DFT results

Within r2SCAN, Ti2NbBi (space group P4/mmm) is found to have a width of the hyperbolic energy window of 0.00 eV, a C*_ab of 3, a CIE 1976 lightness (L*) of 79, an a* of -1, a b* value of 2 and a lowest principal plasma energy of 3.42 eV. CeGeO4 (space group I41/amd) was studied in r2SCAN, where its modulus of rigidity equals 56 GPa and its E-modulus equals 151 GPa. ZnV2O4 (space group I41/a) was studied in Boltzmann equation in r2SCAN+U (remark: without scattering by spins), where its κ_lat anisotropy ratio (max/min) at room temperature from BTE calculations using r2SCAN with a Hubbard U correction equals 1.07, its r2SCAN+U BTE phonon thermal conductivity κ_ph in the direction of poorest heat conduction at room temperature equals 26.21 W m⁻¹ K⁻¹ and its average lattice thermal conductivity at room temperature (r2SCAN+U) equals 26.83 W m⁻¹ K⁻¹. RbInTe2 (space group I4/mcm) was studied in G0W0 with spin-orbit coupling, where its calculated bandgap equals 2.10 eV. Within r2SCAN, the (103) surface of Th5GeSe4 (space group Immm) (remark: perhaps lowered by a distortion) is found to have a surface energy γ of 0.93 J m-2. Within PBEsol, Cr₂C (space group No. 162) (wavelength: 633, thickness: 10) is found to have a mean absorption cross section per unit volume of a small sphere in water at wavelengths from 400 to 700 nm of 11.9 μm² per μm³, a mean absorption cross section per unit volume of a small sphere in water at wavelengths from 700 to 1350 nm of 4.0 μm² per μm³ and an average interband ε_2 from 800 to 2500 nm of 51.4. Within PBEsol, defect chalcopyrite HgIn₂Te₄ (temperature: 300) is found to have a largest principal value of the PBEsol BTE lattice thermal conductivity tensor at room temperature of 1.34 W m⁻¹ K⁻¹, a directionally averaged isotopically pure lattice thermal conductivity κ_lat at room temperature from the Boltzmann transport equation with the PBEsol functional of 1.35 W m⁻¹ K⁻¹, a PBEsol-BTE ratio of four-phonon to total scattering for heat-transporting modes at room temperature of 17.3 %, a MFP above which phonons contribute half of κ_L at room temperature from the Boltzmann transport equation with PBEsol of 37.6 nm, a lattice thermal conductivity along the a axis at room temperature from the Boltzmann transport equation with the PBEsol functional of 1.34 W m⁻¹ K⁻¹ and a BTE-calculated LTC parallel to the b axis at room temperature using the PBEsol functional of 1.34 W m⁻¹ K⁻¹. Within r2SCAN, NaMoO₃ (space group No. 221) is found to have a D_calc of 4.80 g/cc, a decomposition energy (negative if stable) of 12 meV/atom, a cohesive energy E_c of 5.23 eV/atom and a density of states at the Fermi level of 0.21 per eV per atom. Within r2SCAN+rVV10, ordered Mg₀.₂₅Zn₀.₇₅O (space group No. 8) is found to have an E_form of -1.98 eV/atom. Within r2SCAN, SrCu₂O₃ (space group No. 65) is found to have a D_calc of 5.51 g/cc, a decomposition energy (negative if stable) of 8 meV/atom and a cohesive energy E_c of 4.56 eV/atom. Ca₃Pt₇Si₄ (space group No. 12) (compare: mixture) was studied in PBEsol against the same mixture relaxed again, where its PBEsol energy relative to the mixture of competing phases equals 18 meV/atom. Within r2SCAN+rVV10, Nd₄OS₄Cl₂ (space group No. 36) is found to have a bulk modulus of 77 GPa. Gd3AlO6 (space group P-1) was studied in r2SCAN, where its E_form equals -3.48 eV/atom. Within r2SCAN, Li₆Au₂Zn (space group No. 166) is found to have a D_calc of 6.21 g/cc, a cohesive energy E_c of 2.33 eV/atom and a density of states at the Fermi level of 0.36 per eV per atom. Within r2SCAN, Gd3GaO6 (space group R-3) is found to have an average volume per atom of 14.0 Å3/atom. Measurements on Gd3GaO6 (Cmc21) find a volume of 13.90 Å³/atom (293 K, diffraction). Within B3LYP, CdZn₂O₃ (space group No. 9) (remark: without LO-TO splitting) is found to have a highest Γ-point phonon frequency of 522 cm^-1. Within r2SCAN+U, Fe-langasite Sr₃Fe₃NbSi₂O₁₄ is found to have a D_calc of 4.33 g/cc and a decomposition energy (negative if stable) of 13 meV/atom. Within r2SCAN, Co₇Pt₆ (space group No. 166) is found to have an average volume per atom of 13.1 Å3/atom. Mg₄TeSe₂S (space group No. 194) was studied in MPB, on r2SCAN+rVV10 with the gap of HSE06, where its minimum pitch between two waveguides at 1310 nm equals 1373 nm. Within PBE0, BaY₂O₄ (space group No. 62) is found to have a magnetization M of 0.00 μB/atom. Within r2SCAN, La2PdCu3 (space group Fmmm) is found to have a D_calc of 7.54 g/cc, a decomposition energy (negative if stable) of 9 meV/atom, a cohesive energy E_c of 4.32 eV/atom and a density of states at the Fermi level of 0.74 per eV per atom. La₂HgO₂ (space group No. 139) was studied in r2SCAN, where its magnetization M equals 0.00 μB/atom. Within r2SCAN+rVV10, InSbSe (space group No. 6) is found to have an E_exf of 15.9 meV/Å^2. Within r2SCAN, K₂PtAg₃ (space group No. 166) is found to have an average volume per atom of 22.2 Å3/atom.